First-principles data

BeAg2TiO4 (I-42m) by r2SCAN+D3(BJ) -> lowest zone-centre optic mode frequency (negative when imaginary) 21.77 cm-1, average ε_∞ 4.877, long-wavelength refractive index n_∞ averaged over polarisation directions 2.208
L12 FePd3, +4.5% biaxial strain in the (110) plane by OFR2 -> mean atomic volume 14.9 Å3/atom
Al2B3As3Sb2 (Imm2) by r2SCAN+D4 -> density of states N(E) averaged over approximately E_F ± 0.2 eV 0.051 states/eV per atom
Rb2PdF3Br (Amm2) by r2SCAN0 -> calculated E_gap 4.06 eV
thortveitite (Sc2Si2O7) (C2/m), -1.2% biaxial strain in the (001) plane by r2SCAN -> a-axis length 6.435 Å, unit-cell edge length b 8.397 Å, c lattice constant 4.737 Å, calculated density 3.428 g/cm3, average nearest-neighbor distance 1.704 Å, smallest first-neighbour distance of oxygen 1.605 Å [experiment: Sc2Si2O7 (C2/m): a = 6.503, b = 8.498, c = 4.682 Å (structure refinement, on the paper's own axes); unstrained Sc2Si2O7 (C2/m): density = 3.39 g/cm³]
antiperovskite Mn3ZnN by HSE06 (remark: without LO-TO splitting) -> highest phonon wavenumber at q = 0 (without LO–TO splitting) 599 cm-1
ZnO (P42/mnm) by evGW0@r2SCAN -> calculated E_gap 2.74 eV [experiment: ZnO (P63mc): band gap = 3.3 eV (298 K)]
Ge3C (C2/m) by r2SCAN+D3(BJ) (remark: doubtful: it includes the strain energy of another functional's geometry) -> formation energy from the elements 0.40 eV atom⁻¹
Sr2ZnAsBi (P21/m) by r2SCAN -> effective mass of electrons 0.09 mₑ
ordered YTe0.5Se0.5 (R3m), -1.5% uniaxial strain along [11-20] by r2SCAN -> c lattice constant 21.92 Å, calculated density 6.045 g/cm3, average nearest-neighbor distance 2.905 Å, smallest first-neighbour distance of yttrium 2.819 Å, longest Y bond length in the first coordination shell 3.149 Å, mean lateral strain ε_lat 0.403 %
HfNbMoN3 (P312) by BEEF-vdW -> mean atomic volume 11.0 Å3/atom
Cd2ZnSe3 (I-4m2) by HSE06 -> calculated E_gap 1.69 eV [experiment: Cd2ZnSe3 (alloy, P63mc): band gap = 1.99 eV (295 K, photoluminescence)]
BaAgGe3 (I4mm) by rev-vdW-DF2 -> lowest zone-centre optic mode frequency (negative when imaginary) 72.93 cm-1
HfZr2Al (I4/mmm) by optB88-vdW -> formation energy from the elements -0.26 eV atom⁻¹
NbTi2SiC4 (P3m1) by MACE-MPA-0 (machine-learned potential) -> lowest zone-centre optic mode frequency (negative when imaginary) 78.69 cm-1
FeGa2Te4 (P-42m), -2.4% uniaxial strain along [001] by PBEsol+DMFT (remark: not the ground state) -> highest long-lived on-site d-electron moment in the paramagnetic (PM) phase 3.021 Bohr magnetons, instantaneous d-shell moment (maximum over sites) 3.109 Bohr magnetons